We ran PBEsol on AlB2N3 [P3m1] (at a pressure of 5 GPa) and found that its V/N is 7 Å³/atom.

When Pt3TeS2Se3 [Cm] (uniaxial strain ε = -3% along [010]) is calculated with rVV10, the V/N is 22 Å³/atom.

When AgF2 [P2_1/c] (under biaxial strain of +0.5% in the (001) plane) is calculated with HSE06, the V/N is 16 Å³/atom. Experiment gives unstrained AgF2 (Pbca) a volume of 13.59 Å³/atom (diffraction).

We ran HSE06 on ordered CdSe0.5Te0.5 [I-42d] (at a pressure of 2 GPa) and found that its V/N is 31 Å³/atom.